First-principles data

compound & space group & case & observed & method & calculated maximum gap around the Fermi energy [eV] & calculated E$_{gap}$ (HOMO-LUMO) [eV] \\
\hline
Cd$_5$SeTe$_4$ & Cm & $\mathrm{I_{Te}}$ center (site 2 of 2), sublattice concentration 1/12 & undoped Cd5SeTe4 (alloy, F-43m): band gap 1.43 eV (photoluminescence) & HSE06 & 1.288 & 0.000 \\
ZnHg$_2$Cd$_2$Se$_5$ & I$\bar{4}$m2 & $\mathrm{S_{Se}}$ center (next to 2 Cd and 2 Zn), 10% S substitution & - & HISS & 1.148 & 1.148 \\